First-principles data

Crystal  Space group  Case  Functional  Remark  Result  measured
O5 Ti1 W1  Pmn2$_1$  -1.5% (100) biaxial strain  DFT (PBE)  -  volume 13.3 Å³ per atom  -
Ge1 O8 Si2 Ta1  Pmm2  -  DFT (PBE)  doubtful: it includes the strain energy of another functional's geometry  formation energy -2.05 eV per atom  -
3R-MoSSe  R3m  +1% strain applied along the [11$\bar{2}$0] axis  PBE+D3(BJ)  -  computed band gap 0.66 eV  MoSSe (P3m1): band gap 1.96 eV (film, 1 layer, 13 K, scanning tunnelling spectroscopy)
fluorite-type cobalt disilicide  -  -1% (001) biaxial strain  PW91  -  computed band gap 0.00 eV  -